First-principles data

PBEsol predicts that B2AsSb [R3m] ([0001] axis strained uniaxially by +2%) has a calculated direct band gap of 1.545 eV.
r2SCAN gives ordered Sn0.5Ge0.5S0.5Se0.5 [Pm] a calculated direct band gap of 1.121 eV.
PBE predicts that LaPb3 [Pm-3m] (on the lattice of LaSn3) has a longitudinal wave speed c_L in a polycrystal of 3.163 km s⁻¹, a transverse acoustic velocity v_T in polycrystalline form of 1.642 km s⁻¹ and a Θ_D (elastic) of 180.2 K.
PBE predicts that RbCa2AsSe [I-4m2] has an E_f of -1.0 eV per atom.
LDA predicts that ordered Ga0.5Al0.5Sb [Cm] (+2.4% (001) biaxial strain) has a lattice constant a of 16.38 Å, a unit-cell parameter b of 4.404 Å, a length of lattice vector c of 10.08 Å, a crystal density of 4.856 g/cc, an avg. NN distance r_NN of 2.646 Å and a distance from antimony to the closest atom in its first coordination shell of 2.626 Å.
SevenNet-l3i5 (machine-learned potential) predicts that ZnGeO3 [Cm] has a V/N of 11 Å³/atom.
LDA gives Zn5HgS6 [P3m1] (remark: without LO-TO splitting) a highest-frequency Γ mode without LO–TO splitting of 354 cm-1.
LDA predicts that TaWNbAsP2 [Cm] has a density of electronic states g(E) within roughly 0.4 eV on either side of the Fermi level of 0.317 states/eV per atom.
PBE predicts that PbF2 [Fm-3m] (remark: without LO-TO splitting) has a highest-frequency Γ mode without LO–TO splitting of 240 cm-1. Experimentally, it has a highest zone-centre phonon of 257 cm⁻¹ (300 K, Raman scattering).
MACE-MPA-0 (machine-learned potential) predicts that β-Co has a bulk elastic modulus of 206 GPa. Experimentally, it has a bulk modulus of 182 GPa (300 K).
PBEsol gives AuCuSn2 [P-3m1] ([0001] axis strained uniaxially by +3%) a mean transverse normal strain of -0.855 %.
PBE gives CdZn11 [Pmm2] (-0.5% (100) biaxial strain) (remark: doubtful) a density of electronic states g(E) within roughly 0.4 eV on either side of the Fermi level of 0.250 states/eV per atom.
PBE+U predicts that BaSr3V2O9 [P6_3/mmc] has a lattice constant a of 5.700 Å and a length of lattice vector c of 16.91 Å.
HSE06 gives an ultrathin sheet of ordered GaSe0.5S0.5 a calculated band gap of 2.9 eV.
PBE0@PBE predicts that an ultrathin sheet of ZrS2 (uniaxially strained by +1.5% along a shortest lattice vector, transverse dimensions unchanged) has a calculated direct band gap of 3.462 eV.
PBE+D3(BJ) gives fcc Cs a V/N of 116 Å³/atom. In experiments on Cs (Im-3m), the volume is 111.66 Å³/atom (78 K, diffraction).
PBE+U gives KVF4 [Pmmn] a magnetic moment per atom of 0.0 μB/atom.
PET-MAD-S 1.6 (machine-learned potential) gives pyrite FeS2 a modulus of rigidity (Hill average) of 123.9 GPa, an E_Hill of 293.6 GPa, a c11 of 362.9 GPa, a c12 of 51.87 GPa, a c44 of 106.3 GPa and a ν (Hill average) of 0.185. As measured, it has a shear modulus of 125.7 GPa (pyrite, single crystal, 298 K), a Young's modulus of 299.9 GPa (pyrite), a C11 of 361 GPa (cubic, single crystal), a C12 of 31 GPa (single crystal, 300 K), a C44 of 114 GPa (pyrite, single crystal, 298 K) and a Poisson's ratio of 0.15 (pyrite).
PBEsol gives NaMnP [P4/nmm] a lattice constant a of 3.707 Å, a length of lattice vector c of 7.025 Å, a crystal density of 3.746 g/cc, an avg. NN distance r_NN of 2.471 Å, a distance from sodium to the closest atom in its first coordination shell of 2.877 Å and a largest Na–ligand distance in the first coordination shell of 3.322 Å. In the lab, NaMnP (Cu2Sb type, P4/nmm) shows a density of 3.13 g/cm³ (measured density).
GFN1-xTB (tight binding) predicts that tetragonal PtS (+1.5% (100) biaxial strain) has a V/N of 19 Å³/atom. When unstrained PtS (P42/mmc) is measured, the volume is 18.36 Å³/atom (diffraction).
PBE predicts that Si2GeO6 [C2] ((001) biaxial strain, ε_∥ = +3.6%, ε_⊥ = 0) has a m_e* of 0.54 m_e.
revPBE predicts that rutile TiO2 [P4_2/mnm] (-0.5% (001) biaxial strain) has a lowest Γ-point phonon frequency excluding acoustic modes (imaginary reported as negative) of -132.8 cm-1, a mean clamped-ion dielectric constant of 7.850 and a zero-frequency electronic refractive index (directional average) of 2.802. When unstrained TiO2 (rutile, P42/mnm) is measured, the electronic permittivity is 7.33 (low temperature) and the refractive index is 2.75 (visible light).
PET-OMat-S (machine-learned potential) gives PbHgS2 [P-6m2] (remark: doubtful: it includes the strain energy of another functional's geometry) an E_f of -0.1 eV per atom.
LDA predicts that InGaO3 [Cm] ([001] axis strained uniaxially by +3%) has a V/N of 12 Å³/atom. Measurements on unstrained InGaO3 (P63/mmc) find a volume of 11.42 Å³/atom (diffraction).